* NiZnSn$_2$ (space group P$\bar{3}$m1, trigonal), -2% equibiaxial strain in (0001): DFT-PBEsol volume 18.2 Å³ per atom
* Ru11Rh (space group Amm2), -2.4% biaxial strain in the (010) plane: DFT-PBEsol volume 12.9 Å³ per atom
* aluminum, initial structure: I4/mmm: EAM (force field) volume 16.6 Å³ per atom [expt.: volume 16.41 Å³/atom (diffraction)]
* SrV$_4$O$_7$ (space group C2/c, monoclinic): PBE+U volume 15.9 Å³ per atom
* Cr3C2N (space group P-62m), +0.8% biaxial strain in the (0001) plane: DFT-PBE (remark: doubtful) volume 8.3 Å³ per atom
* corundum-type lutetium sulfide: SevenNet-0 (machine-learned potential) volume 23.9 Å³ per atom
* RbW$_2$O$_6$ (space group Fm$\bar{3}$m, cubic), +1.5% equibiaxial strain in (001): SevenNet-l3i5 (machine-learned potential) volume 14.1 Å³ per atom
* InGaAsSb (space group Pmm2), at 1.5 GPa: PET-OMat-S (machine-learned potential) volume 29.0 Å³ per atom
* InGa$_3$SeS$_3$ (space group P3m1, trigonal), uniaxial strain ε = -3% along [0001]: PBE+D3(BJ) volume 22.9 Å³ per atom
* CGeSi$_4$ (space group Imm2, orthorhombic), uniaxial strain ε = +3% along [100]: GFN1-xTB (tight binding) volume 18.3 Å³ per atom
* Cd2Sb2O7 (space group Fd-3m), +3% uniaxial strain along [001]: PET-OMAD-S (machine-learned potential) volume 12.7 Å³ per atom
* gray antimony (Sb), -1.2% equibiaxial strain in (0001): DFT-PBEsol volume 29.5 Å³ per atom [expt.: unstrained Sb (R-3m): volume 30.20 Å³/atom (diffraction)]
* MgZnGe$_2$O$_6$ (space group R3, rhombohedral), external pressure of 6 GPa: rigid-ion Morse (force field) volume 9.5 Å³ per atom
* RbFe$_2$P$_6$O$_{18}$ (space group P$\bar{1}$, triclinic): PBE+U volume 14.9 Å³ per atom
* AgNi$_2$Al (space group F$\bar{4}$3m, cubic), external pressure of 3 GPa: EAM (force field) volume 13.7 Å³ per atom
* CuIn$_5$S$_4$Se$_4$ (space group Cmm2, orthorhombic), uniaxial strain ε = -1.5% along [010]: DFT-r2SCAN volume 26.3 Å³ per atom
* Sn6C5Ge (space group P31m): DFT-PBE volume 18.2 Å³ per atom
* Nb3Mn3YGe6 (space group #183), (0001) in-plane biaxial strain of +1.6%: MACE-MPA-0 (machine-learned potential) volume 17.7 Å³ per atom
* BiFe2AlO6 (space group R3): DFT-PBE volume 11.3 Å³ per atom
* ordered ZnS$_{0.75}$Te$_{0.25}$ (space group P3m1, trigonal): DFT-r2SCAN volume 21.7 Å³ per atom
* L12 Ni$_3$Pt, +1.5% equibiaxial strain in (001): DFT-PBE volume 12.3 Å³ per atom
* NaMgGa$_2$Ge$_2$ (space group P3m1, trigonal): PET-OMat-S (machine-learned potential) volume 20.1 Å³ per atom
* B$_3$P$_2$As (space group I$\bar{4}$m2, tetragonal), uniaxial strain ε = -0.5% along [100]: MACE-MPA-0+D3(BJ) (machine-learned potential) volume 12.0 Å³ per atom
* ordered CoGe$_{0.5}$Si$_{0.5}$ (space group P2$_1$, monoclinic): DFT-PBE volume 11.7 Å³ per atom
* Cs$_2$Sn$_2$Br$_3$I$_3$ (space group Pmmm, orthorhombic), +1.5% equibiaxial strain in (001): DFT-PBE volume 46.9 Å³ per atom
* CuZnO$_2$ (space group R3m, rhombohedral): DFT-PBE volume 12.1 Å³ per atom
* TiTaAlC (space group P$\bar{3}$m1, trigonal), +1.5% equibiaxial strain in (0001): DFT-PBEsol volume 14.2 Å³ per atom
* Fe$_4$Co$_3$ (space group R3, rhombohedral), external pressure of 5 GPa: MEAM (force field) volume 11.3 Å³ per atom
* LaRu2P2 (space group I4/mmm), +2.4% biaxial strain in the (110) plane: WC volume 17.9 Å³ per atom
* zirconia (space group P3$_1$21, trigonal): PET-OMat-S (machine-learned potential) volume 25.7 Å³ per atom [expt.: ZrO2 (P21/c): volume 11.72 Å³/atom (diffraction)]
* iron (space group Fm$\bar{3}$m, cubic): PET-OMat-S (machine-learned potential) volume 10.3 Å³ per atom [expt.: Fe (Im-3m): volume 11.76 Å³/atom (298 K, diffraction)]
* Pb$_2$HfSnO$_6$ (space group P4mm, tetragonal), -1% equibiaxial strain in (001): DFT-PBEsol volume 13.7 Å³ per atom